{"formula": "theta-aluminum oxide", "case": "nitrogen substituting for oxygen (N_{O}) (site 2 of 3), 16.7% N", "xc": "HSE06@PBE", "remark": "doubtful", "calculated largest gap near E_F [eV]": 2.356, "lab value": "undoped Al2O3 (θ, C2/m): band gap 7.4 eV"}
{"formula": "Li4Ta3NbO12", "sg": "R3, rhombohedral", "xc": "GGA-PBEsol", "E_f [eV atom⁻¹]": -2.75}
{"formula": "Zr2CN", "sg": "P4/mmm, tetragonal", "xc": "GGA-PBE", "density of states N(E) averaged over approximately E_F ± 0.4 eV [states/eV per atom]": 0.253, "G_Hill [GPa]": 174.1, "Hill-averaged Young's modulus [GPa]": 419.9, "formation energy referenced to the Fm-3m phases of ZrN and ZrC [meV per atom]": -48.55}
{"formula": "WCr2Si6", "sg": "C222, orthorhombic", "xc": "HSE", "calculated direct band gap [eV]": 1.365}
{"formula": "HfZr3O8", "sg": "Pmm2, orthorhombic", "case": "antimony substituting for zirconium (Sb_{Zr}) (site 1 of 2), 1 in 6", "xc": "RPBE", "calculated energy separation between the highest filled and lowest empty states [eV]": 0.000}
{"formula": "WMoS3Se", "sg": "Pm, monoclinic", "case": "sheet, 2 layers", "xc": "LDA", "remark": "doubtful", "electron affinity (EA) [eV]": 4.86}
{"formula": "HfZrCl8", "sg": "P2, monoclinic", "xc": "PBE+D3(BJ)", "formation energy referenced to the P2/c phases of HfCl4 and ZrCl4 [meV per atom]": -0.109}
{"formula": "LaAlO3 (LAO)", "sg": "Imma, orthorhombic", "case": "calcium substituting for lanthanum (Ca_{La}), 25% Ca", "xc": "LDA", "remark": "doubtful", "total spin magnetic moment of the cell [μ_B]": 0.000, "maximum local spin moment [μ_B]": 0.000}
{"formula": "hexagonal niobium diboride", "case": "tantalum substituting for niobium (Ta_{Nb}), under +1.2% of biaxial strain in the (0001) plane, 1 in 8", "xc": "TPSS", "density of states N(E) averaged over approximately E_F ± 0.4 eV [states/eV per atom]": 0.312}
{"formula": "BaCaF4", "sg": "R-3m, rhombohedral", "xc": "GGA-PBEsol", "calculated band gap E_g [eV]": 6.37}
{"formula": "face-centered cubic aluminum", "case": "(111) surface, 11.7 Å film", "xc": "GGA-PBE", "WF [eV]": 4.09, "lab value": "work function 4.3 eV (single crystal, (111) face)"}
{"formula": "InAlSb2", "sg": "I-42d, tetragonal", "xc": "PET-OMAD-S (machine-learned potential)", "elastic stiffness constant C44 [GPa]": 30.88, "polycrystalline Poisson's ratio ν (Hill average)": 0.286, "Vickers hardness predicted by an empirical model [GPa]": 3.531, "longitudinal wave velocity of the polycrystalline aggregate [km s⁻¹]": 3.928, "speed of sound (shear waves, polycrystal) [km s⁻¹]": 2.151, "Debye temperature from elastic wave velocities [K]": 225.7}
{"formula": "PtCoOSe", "sg": "R3m, rhombohedral", "xc": "GGA-PBE", "mean atomic volume [Å^3/atom]": 14.2}
{"formula": "L12 TiCo3", "sg": "Pm-3m, cubic", "case": "(111) surface, 4.1 Å film", "xc": "r²SCAN", "remark": "doubtful", "density of states N(E) averaged over approximately E_F ± 0.2 eV [states/eV per atom]": 1.107, "spin polarization near the Fermi level [%]": -71.40, "maximum local spin moment [μ_B]": 1.561}
{"formula": "R8 silicon", "sg": "R-3, rhombohedral", "case": "(10-11) surface, 15.1 Å film, hydrogen-capped", "xc": "LAK", "remark": "doubtful: it includes the strain energy of another functional's geometry", "surface formation energy with respect to the bulk and H2 molecules [J/m2]": -0.128}
{"formula": "wurtzite magnesium oxide", "sg": "P63mc, hexagonal", "case": "(10-10) surface, 5.7 Å film", "xc": "GGA-PBEsol", "electron affinity (EA) [eV]": 2.66, "lab value": "MgO (Fm-3m): electron affinity 1 eV"}
{"formula": "BVCGe", "sg": "R3m", "xc": "LDA", "calculated band gap E_g [eV]": 0.00}
{"formula": "CuAl5", "sg": "P-3m1", "case": "neutral Al vacancy (site 2 of 5), 48-atom cell, Al-rich", "xc": "r²SCAN", "remark": "doubtful", "formation energy E_f [eV]": 0.77}
{"formula": "SnSi3Ge4", "sg": "Pmm2, orthorhombic", "case": "neutral silicon-site vacancy (V_{Si}) (site 2 of 2), 32-atom cell", "xc": "GGA-PBE", "average nearest-neighbor outward relaxation at the defect site [Å]": -0.290, "maximum host-atom displacement Δr_max [Å]": 0.679}
{"formula": "4H-germanium", "case": "(0001) surface, 6.7 Å film, hydrogen-capped", "xc": "GGA-PBE", "slab thickness between the outermost non-H nuclei [Å]": 4.046, "minimum pair distance r_min (H atoms omitted) [Å]": 2.474}
{"formula": "MoSi2-type Ti2Zn", "sg": "I4/mmm", "xc": "GGA-PBE", "E_f [eV atom⁻¹]": -0.16}
{"formula": "AlBN2", "sg": "Pmc21, orthorhombic", "case": "neutral nitrogen-site vacancy (V_{N}) (next to 2 Al and 2 B), 64-atom cell", "xc": "r²SCAN", "average nearest-neighbor outward relaxation at the defect site [Å]": 0.012, "maximum host-atom displacement Δr_max [Å]": 0.271}
{"formula": "Hf5Sb4", "sg": "P63/mcm, hexagonal", "case": "tungsten substituting for hafnium (W_{Hf}) (14-fold site), 1 in 20", "xc": "GGA-PBE", "density of states N(E) averaged over approximately E_F ± 0.4 eV [states/eV per atom]": 0.620}
{"formula": "Co3NiSi4", "sg": "R3, rhombohedral", "case": "neutral nickel-site vacancy (V_{Ni}), 32-atom cell, from the pure elements", "xc": "GGA-PBE", "remark": "doubtful: it includes the strain energy of another functional's geometry", "formation energy E_f [eV]": 1.07}
{"formula": "Zr8C3N5", "sg": "Cmm2, orthorhombic", "xc": "PET-OMAD-S (machine-learned potential)", "G_Hill [GPa]": 146.6, "Hill-averaged Young's modulus [GPa]": 363.3}
{"formula": "In3AlAs4", "sg": "Cm", "case": "(010) surface, 10.5 Å film", "xc": "revTPSS", "electron affinity (EA) [eV]": 4.21}
{"formula": "YSc2N3", "sg": "I4/mmm, tetragonal", "case": "(110) surface, 4.6 Å film", "xc": "HSE", "calculated direct band gap [eV]": 1.408}
{"formula": "FeCo2", "sg": "P-6m2", "case": "(11-20) surface, 6.1 Å film", "xc": "r²SCAN", "remark": "doubtful: it includes the strain energy of another functional's geometry", "E_surf [J/m2]": 2.00}
{"formula": "Pt2SnSi", "sg": "Pmn21, orthorhombic", "case": "(100) surface, 5.4 Å film", "xc": "PET-MAD-S 1.6 (machine-learned potential)", "E_surf [J/m2]": 1.31}
{"formula": "C15 LaRu2", "sg": "Fd-3m", "xc": "GGA-PBE", "a-axis lattice constant [Å]": 7.713, "lab value": "a = 7.702 Å (experimental value quoted from Compton and Matthias)"}
{"formula": "KAsF6 (potassium hexafluoroarsenate)", "sg": "R-3, rhombohedral", "case": "(11-20) surface, 7.4 Å film", "xc": "r²SCAN", "mean NN distance [Å]": 1.868, "slab thickness d between the centres of the outermost atoms [Å]": 6.369, "min. internuclear distance [Å]": 1.730}
{"formula": "MgAgAs-type TiPtGe", "case": "(110) surface, 6.2 Å film", "xc": "PET-OMAD-S (machine-learned potential)", "E_surf [J/m2]": 2.00}